{"formula": "TiN", "case": "(110) thin film, about 9 Å thick, with Cr for the outermost Ti", "xc": "PBE", "vacuum work function [eV]": 4.27}
{"formula": "Pb3Si5", "sg": "R3m, rhombohedral", "case": "(11-20) surface, 6.4 Å film", "xc": "PBE", "vacuum work function [eV]": 4.28}
{"formula": "PdPtGeSi", "sg": "Pmc2_1, orthorhombic", "case": "(010) surface, 12.3 Å film", "xc": "PBE", "vacuum work function [eV]": 4.66}
{"formula": "Au3K2", "case": "(100) thin film, about 7 Å thick", "xc": "LDA", "vacuum work function [eV]": 3.36}
{"formula": "MnMo", "sg": "Cmmm, orthorhombic", "case": "(100) surface, 7.8 Å film", "xc": "PBE", "vacuum work function [eV]": 3.78}
{"formula": "Cu2As", "sg": "P4/nmm, tetragonal", "case": "(100) surface, 9.6 Å film", "xc": "PBE", "vacuum work function [eV]": 4.77}
{"formula": "MnLaAs", "case": "(100) thin film, about 8 Å thick (on the ordered crystal's own axes)", "xc": "PBE+U", "vacuum work function [eV]": 2.66}
{"formula": "ordered Hf0.5Ti0.5Si2", "sg": "F222, orthorhombic", "case": "(110) surface, 4.3 Å film", "xc": "PBEsol", "remark": "doubtful", "vacuum work function [eV]": 3.52}
{"formula": "AgCuO4", "sg": "Imma", "case": "(110) surface, 6.1 Å film", "xc": "PBE+D3(BJ)", "vacuum work function [eV]": 7.02}
{"formula": "EuGe2-type CaSi2", "case": "(11-20) surface, 15.5 Å film", "xc": "PBE+D4", "vacuum work function [eV]": 4.14}
{"formula": "NbTa2C3", "sg": "Immm, orthorhombic", "case": "(001) surface, 4.8 Å film", "xc": "PBE", "vacuum work function [eV]": 4.20}
{"formula": "Ge3Si2C", "sg": "Imm2, orthorhombic", "case": "(100) surface, 5.4 Å film", "xc": "PBEsol", "vacuum work function [eV]": 4.90}
{"formula": "WGeSi", "sg": "I4mm, tetragonal", "case": "(110) surface, 11.6 Å film", "xc": "optB86b-vdW", "vacuum work function [eV]": 4.55}
{"formula": "AlSb", "sg": "Cmcm, orthorhombic", "case": "(100) surface, 5.5 Å film", "xc": "LDA", "vacuum work function [eV]": 4.97, "lab value": "AlSb (zincblende, F-43m): work function 4.86 eV"}
{"formula": "PdSe", "sg": "P63/mmc", "case": "(11-20) surface, 3.8 Å film", "xc": "r²SCAN", "vacuum work function [eV]": 4.81}
{"formula": "NiCoIrSi6", "sg": "P3m1, trigonal", "case": "(11-20) surface, 5.8 Å film", "xc": "PBEsol", "vacuum work function [eV]": 4.88}
{"formula": "hcp Pb", "sg": "P63/mmc", "case": "(0001) surface, 17.5 Å film", "xc": "PBE", "vacuum work function [eV]": 3.77, "lab value": "Pb (phase not stated): work function 4.25 eV (polycrystal or average over low-index faces)"}
{"formula": "Mo3TaN4", "sg": "P-3m1, trigonal", "case": "(10-10) surface, 9.9 Å film", "xc": "WC", "vacuum work function [eV]": 4.49}
{"formula": "GaMgN", "sg": "P4/nmm, tetragonal", "case": "(100) surface, 7.9 Å film", "xc": "PBE", "vacuum work function [eV]": 3.65}
{"formula": "Ni4PtFe5", "sg": "Pmmm, orthorhombic", "case": "(110) surface, 8.4 Å film", "xc": "r²SCAN", "vacuum work function [eV]": 4.92}
{"formula": "rock-salt InN", "case": "(110) surface, 8.2 Å film", "xc": "PBEsol", "vacuum work function [eV]": 4.51}
{"formula": "ordered Zr0.5Ti0.5C", "sg": "R-3m, rhombohedral", "case": "(11-20) surface, 9.6 Å film", "xc": "r²SCAN", "vacuum work function [eV]": 3.44}
{"formula": "TiNbAlC", "sg": "P-3m1", "case": "(11-20) surface, 4.6 Å film", "xc": "PBEsol", "vacuum work function [eV]": 3.76}
{"formula": "VCr2As2I2", "sg": "C2/m, monoclinic", "case": "(001) surface, 18.4 Å film", "xc": "PBEsol", "vacuum work function [eV]": 4.01}
{"formula": "NbSe2", "sg": "P6_3/mmc, hexagonal", "case": "atomically thin sheet, 4 layers", "xc": "r²SCAN", "vacuum work function [eV]": 5.70, "lab value": "NbSe2 (P63/mmc): work function 5.9 eV"}
{"formula": "SnPbSe2Te", "sg": "R3m, rhombohedral", "case": "atomically thin sheet, 3 layers", "xc": "rVV10", "remark": "doubtful", "vacuum work function [eV]": 5.10}
{"formula": "NbTiCN", "sg": "R3m, rhombohedral", "case": "(11-20) surface, 4.6 Å film", "xc": "vdW-DF-C09", "vacuum work function [eV]": 3.77}
{"formula": "HfSe2", "case": "P(Se) in a sheet, under -0.8% of biaxial strain in its plane, 7.14% P", "xc": "PBE", "vacuum work function [eV]": 5.83}
{"formula": "TaS2", "case": "In(Ta) in a sheet, 8.33% In", "xc": "PBE", "remark": "doubtful: differences from other cells or methods may come from unequal k-meshes, smearings or other settings", "vacuum work function [eV]": 5.21}
{"formula": "MoHfN2", "sg": "P-6m2, hexagonal", "case": "(11-20) surface, 5.9 Å film", "xc": "PBE", "vacuum work function [eV]": 3.94}
{"formula": "ordered Co2Hf0.5Zr0.5Si2", "sg": "C2/m, monoclinic", "case": "(010) surface, 5.5 Å film", "xc": "r²SCAN+rVV10", "vacuum work function [eV]": 4.60}
{"formula": "ZnNiLa", "sg": "P-62m, hexagonal", "case": "(10-10) surface, 6.2 Å film", "xc": "PBEsol", "vacuum work function [eV]": 2.76}